Simulation summary

| Compound | Space group | Case | Functional | Theoretical E_g (direct) [eV] | experimental value |
|---|---|---|---|---|---|
| GeSi3 | P3m1 | - | LDA | 0.647 | - |
| red HgI2 | - | +2.4% equibiaxial strain in (001), other strain components zero | PBE+D3(BJ) | 1.058 | unstrained HgI2 (P42/nmc): band gap 2.13 eV |
| GeSnI4 | - | sheet, +1.5% biaxial strain in its plane | PBE | 2.339 | - |
| Si | - | - | HSE06 | 3.347 | smallest direct gap 3.35 eV (diamond structure, at Gamma point) |